formula & space group & case & theory & remark & result & measured \\
\hline
CaCd$_2$As$_2$ & P-3m1, no. 164 & (0001) in-plane biaxial strain of -1.5% & WC & - & average volume per atom 23.2 A^3/atom & unstrained CaCd2As2 (P-3m1): volume 23.99 Å³/atom (diffraction) \\
RuWO$_5$ & I4mm, no. 107 & - & r2SCAN & - & density of states N(E) averaged over approximately E$_F$ ± 0.4 eV 0.390 states/eV per atom; spin polarization P close to the Fermi level -31.41 %; maximum site-projected spin moment 0.740 Bohr magnetons & - \\
LaLuO$_3$ & P3m1, no. 156 & - & PBEsol & - & calculated band-gap energy 3.71 eV & LaLuO3 (perovskite, Pnma): optical gap 5.6 eV \\
PtAg3 & Pm-3m & - & r2SCAN & doubtful & density of states N(E) averaged over approximately E$_F$ ± 0.2 eV 0.266 states/eV per atom & - \\
PbZnBiCl & P-6m2, no. 187 & (0001) in-plane biaxial strain of +1% & LDA & - & calculated band-gap energy 0.00 eV & - \\
Mo₃ReS₄Te₄ & Pm, No. 6 & at 0.5 GPa & rev-vdW-DF2 & - & average volume per atom 21.0 A^3/atom & - \\
Mg$_3$Cd$_5$O$_8$ & Pm, no. 6 & - & LDA & - & average nearest-neighbor distance at the 4-coordinate Cd site 2.156 angstrom & - \\
Hg$_3$Pb$_2$SiCl$_{18}$ & - & two-dimensional structure & PET-MAD-S 1.6+D3(BJ) (machine-learned potential) & - & enthalpy of formation -0.87 eV/atom & - \\
InGaN$_2$ & P3m1, no. 156 & uniaxial [1-100] strain of +1.2% & PBE & - & average transverse strain -0.309 % & - \\
Cu3Au-type Ni$_3$Mn & - & - & LDA & - & density of states N(E) averaged over approximately E$_F$ ± 0.2 eV 1.240 states/eV per atom; avg. Fermi velocity v$_F$ 2.072 10⁵ m/s; spin polarization P close to the Fermi level 16.24 %; maximum site-projected spin moment 2.855 Bohr magnetons & ordered moment 3.2 μB (for Mn, ordered alloy) \\
Sn3PtTe8 & C2/m & - & HSE06 & - & calculated band-gap energy 0.00 eV & - \\
GaAl$_2$N$_3$ & Pm, no. 6 & uniaxial [010] strain of +0.5% & HSE06@PBE & - & calculated band-gap energy 4.32 eV & GaAl2N3 (alloy, P63mc): band gap 4.87 eV (film, optical transmittance and reflectance) \\
CuO & P4$_2$/mnm, no. 136 & - & BLYP & - & average volume per atom 12.8 A^3/atom & CuO (C2/c): volume 9.85 Å³/atom (diffraction) \\
SnSiO$_4$ & F-43m, no. 216 & - & PBE & doubtful & enthalpy of formation -1.98 eV/atom & - \\
damiaoite (PtIn$_2$) & - & (001) in-plane biaxial strain of -2% & PET-OMat-S (machine-learned potential) & - & average volume per atom 22.2 A^3/atom & unstrained PtIn2 (Fm-3m): volume 21.37 Å³/atom (diffraction) \\
InS & P-6m2, no. 187 & at the lattice parameters of InSe & HSE06@PBE & - & calculated band-gap energy 1.03 eV & unstrained InS (orthorhombic, Pnnm): band gap 2.07 eV (4.2 K) \\
ZrMoTe8 & P422 & - & PBEsol & - & a-axis lattice constant 6.466 angstrom; cell parameter along the c axis 6.871 angstrom; mass per unit volume 6.983 g/cm^3; mean NN distance 2.839 angstrom & - \\
GeSi2P4 & P21/m & +2.4% biaxial strain in the (100) plane, other dimensions held & PET-OMat-S (machine-learned potential) & - & E$_{strain}$ 11.06 meV atom⁻¹; direction-averaged in-plane stress σ$_{ip}$ (positive for tension) 3.152 GPa & - \\
HfZrVN$_3$ & P-3m1, no. 164 & P-3m1 ordering, 0% unlike pairs & PBEsol & doubtful: it includes the strain energy of another functional's geometry & energy relative to the P3m1 ordering 3.966 meV atom⁻¹ & - \\
BaSrNiWO$_6$ & F-43m, no. 216 & uniaxial [001] strain of +0.8% & PBEsol & - & maximum site-projected spin moment 1.578 Bohr magnetons; E$_{strain}$ 0.395 meV atom⁻¹; uniaxial tensile stress (negative in compression) 1.423 GPa & - \\
In$_4$AsPSb$_2$ & Pm, no. 6 & uniaxial [100] strain of -2% & PET-OMAD-S (machine-learned potential) & - & average volume per atom 30.3 A^3/atom & - \\
Hg$_2$STe & P3m1, no. 156 & - & PET-OMAD-S (machine-learned potential) & - & average volume per atom 29.9 A^3/atom & - \\
CdHgPF & P-6m2, no. 187 & - & revPBE+D3(BJ) & - & density of states N(E) averaged over approximately E$_F$ ± 0.2 eV 0.130 states/eV per atom & - \\
Zr4PtZn & C2/m & +1% biaxial strain in the (001) plane & PBEsol & - & density of states N(E) averaged over approximately E$_F$ ± 0.2 eV 0.723 states/eV per atom; E$_{strain}$ 2.520 meV atom⁻¹; direction-averaged in-plane stress σ$_{ip}$ (positive for tension) 2.020 GPa & - \\